Computed values

- Sc2HfPt5 (P4/mmm): GGA-PBE volume 17.1 Å3/atom
- Ac2CoMoO6 (P-1): r²SCAN+U volume 13.4 Å3/atom
- Bi2SiO5 (Aem2), no spin: r²SCAN volume 13.8 Å3/atom
- DyRhBe (P63/mmc): GGA-PBE volume 17.6 Å3/atom
- pyrite-type SiP2, spin polarization neglected: r²SCAN volume 15.6 Å3/atom [experiment: SiP2 (Pa-3): volume = 15.36 Å³/atom (diffraction)]
- NaCuFe2S4 (P-1): r²SCAN volume 20.2 Å3/atom
- SrPbFe2O5 (P4/mmm): r²SCAN volume 13.2 Å3/atom
- Ra2HgBi2 (Ibam): r²SCAN+rVV10 volume 42.1 Å3/atom
- As (P2/m): r²SCAN volume 25.8 Å3/atom [experiment: As (R-3m): volume = 21.30 Å³/atom (4 K, diffraction)]
- InCrSe3 (P-3m1): r²SCAN+rVV10 volume 24.5 Å3/atom
- Be3B11C2 (Cm): r²SCAN volume 7.2 Å3/atom
- FeO (Cmcm): r²SCAN+U volume 10.3 Å3/atom [experiment: FeO (R-3m): volume = 10.05 Å³/atom (10 K, diffraction)]
- MgH2P2O5 (I41): GGA-PBE volume 31.9 Å3/atom
- WTe2 (Pa-3): r²SCAN+rVV10 volume 25.3 Å3/atom
- Mg4OTe3 (P-43m): GGA-PBE volume 41.7 Å3/atom
- LiSrP (P63/mmc): GGA-PBE volume 22.3 Å3/atom
- Fe2Cr3O8 (C2/m): r²SCAN+U volume 11.1 Å3/atom
- CrAlGe (Fdd2): GGA-PBE volume 13.9 Å3/atom
- AuSiP (R3m): GGA-PBE volume 20.7 Å3/atom
- PbThF6 (Pc): r²SCAN+rVV10 volume 13.7 Å3/atom
- Pr3Ni3Bi4 (I-43d): r²SCAN volume 24.1 Å3/atom
- CuFe4S4 (Pmmn): r²SCAN+rVV10 volume 17.0 Å3/atom
- NaLiCaCl4 (Cc): r²SCAN+rVV10 volume 24.3 Å3/atom
- Ca2MgMn2As2O2 (I4/mmm): r²SCAN volume 16.3 Å3/atom
- orthorhombic SrFe2As2: GGA-PBE volume 18.9 Å3/atom [experiment: volume = 18.92 Å³/atom (diffraction)]
- MnCoAs (P-62m): r²SCAN+rVV10 volume 13.0 Å3/atom
- TaSi2N4 (P-6m2): GGA-PBE volume 12.8 Å3/atom
- Cs2Li2GeO4 (P-1): r²SCAN volume 16.7 Å3/atom [experiment: volume = 16.72 Å³/atom (diffraction)]
- Tl3VCl5 (P63/mcm): r²SCAN+rVV10 volume 25.9 Å3/atom
- rock-salt EuS (Fm-3m): GGA-PBE volume 25.0 Å3/atom [experiment: volume = 26.58 Å³/atom (diffraction)]
- Na10Mn13P12 (Pmm2): r²SCAN volume 18.8 Å3/atom
- BaRh5SnGe2 (Cmcm): r²SCAN volume 18.8 Å3/atom